{"compound": "KCrSe2", "space_group": "R-3m", "method": "r²SCAN+rVV10", "remark": "the magnetic order is undecided", "net spin moment [μB per atom]": 0.8, "experiment": "saturation moment per atom = 0.6825 μB (in a saturating field, 2 K, vibrating-sample magnetometry)"}
{"compound": "Ti6CN", "space_group": "P-31c", "method": "r2SCAN", "shear modulus of elasticity [GPa]": 50, "Young modulus [GPa]": 136}
{"compound": "Li24MnO13(O2)", "space_group": "P-1", "method": "HSE06", "net spin moment [μB per atom]": 0.0}
{"compound": "Al4CoFe3", "space_group": "I4/mmm", "method": "r2SCAN", "formation enthalpy [eV per atom]": -0.3}
{"compound": "Y4B", "space_group": "Cmcm", "method": "r2SCAN", "volume [A^3/atom]": 27}
{"compound": "chalcopyrite SnCdSb2", "method": "HSE06", "calculated electronic band gap [eV]": 0.2}
{"compound": "VCrTe4", "space_group": "P21/c", "method": "r²SCAN+rVV10", "remark": "the magnetic order is undecided", "maximum local magnetic moment [μ_B]": 3.13, "magnetization [T]": 0.41, "spin polarization ratio at the Fermi energy (absolute value) [%]": 17, "energy gain of the FM state over the most stable alternative spin configuration [meV per magnetic atom]": 0.0}
{"compound": "Ba3HfSe5", "space_group": "P-62m", "method": "r2SCAN", "ρ [g/cm^3]": 5.87, "energy above the lowest-energy combination of other phases [meV atom⁻¹]": 243, "atomization energy per atom [eV per atom]": 4.69, "electronic density of states at the Fermi level N(EF) [per eV per atom]": 0.06}
{"compound": "TiIn6CdNa8S16", "space_group": "P2/m", "system": "start: r²SCAN", "method": "derived from DFT (r²SCAN)", "starting DFT (r2SCAN) gap for G0W0 [eV]": 0.93}
{"compound": "B6Sb", "space_group": "R-3m", "method": "r²SCAN+rVV10", "formation enthalpy [eV per atom]": 0.0}
{"compound": "FeV(BO3)2", "space_group": "R-3", "method": "r²SCAN+U", "net spin moment [μB per atom]": 0.3}
{"compound": "RhCu2SrN3", "space_group": "Pm", "method": "r2SCAN", "remark": "the magnetic order is undecided", "maximum local magnetic moment [μ_B]": 0.10, "magnetization [T]": 0.01, "spin polarization ratio at the Fermi energy (absolute value) [%]": 6}
{"compound": "FeZnF5", "space_group": "P-1", "method": "r²SCAN+U", "calculated smallest valence-to-conduction band separation at the same k-point [eV]": 3.13}
{"compound": "CuCaF4", "space_group": "I4/mcm", "method": "r²SCAN+U", "ρ [g/cm^3]": 4.00, "energy above the lowest-energy combination of other phases [meV atom⁻¹]": -13}
{"compound": "TiAl2NiO6", "space_group": "R3", "system": "along: 0 0 1", "method": "r2SCAN", "ideal strength in tension [GPa]": 37.6, "critical strain at the ideal tensile strength [%]": 14}
{"compound": "MgNb2Si", "space_group": "Cmcm", "method": "r2SCAN", "formation enthalpy [eV per atom]": -0.2}
{"compound": "AlSnTaO6", "space_group": "P321", "method": "PET-MAD, harmonic, on a structure that the potential relaxed and DFT didn't", "wavenumber of the lowest-lying q = 0 optical phonon computed with an ML potential (negative for an unstable mode) [cm^-1]": 107, "MLIP highest zone-center phonon frequency without the non-analytical correction [cm^-1]": 825, "minimum phonon frequency over cell-doubling q-points with a machine-learned interatomic potential (negative values denote imaginary frequencies) [cm^-1]": 77, "largest imaginary phonon frequency from a machine-learning potential (given as negative, 0 if none) [cm^-1]": 0, "highest phonon frequency from a machine-learned interatomic potential [cm^-1]": 852, "mean phonon frequency ⟨ω⟩ (MLIP) [cm^-1]": 413}
{"compound": "Ru2BiO6", "space_group": "P-31m", "method": "a test of r²SCAN's magnetic order (no splitting calculated)", "remark": "not an altermagnet", "HSE06-calculated average altermagnetic (AM) splitting of opposite-spin bands [eV]": 0.000}
{"compound": "ferric titanate", "space_group": "C2", "method": "HSE06", "HSE06-calculated average altermagnetic (AM) splitting of opposite-spin bands [eV]": 0.056}
{"compound": "powellite (calcium molybdate)", "method": "HSE06", "calculated electronic band gap [eV]": 4.9, "experiment": "band gap = 4.76 eV (single crystal, optical absorption edge)"}
{"compound": "BPTeSe3", "space_group": "P1", "method": "r²SCAN+rVV10", "remark": "the magnetic order is undecided", "maximum local magnetic moment [μ_B]": 0.26, "magnetization [T]": 0.01, "spin polarization ratio at the Fermi energy (absolute value) [%]": 53}
{"compound": "K7P3", "space_group": "R-3m", "method": "r²SCAN+rVV10", "formation enthalpy [eV per atom]": -0.4}
{"compound": "S6O18", "space_group": "P-1", "method": "r²SCAN+D4", "volume [A^3/atom]": 14, "experiment": "S6O18 (Pna21): volume = 14.34 Å³/atom (diffraction)"}
{"compound": "Cu3MnCr4O12", "space_group": "Im-3", "method": "r2SCAN", "bulk modulus B [GPa]": 225}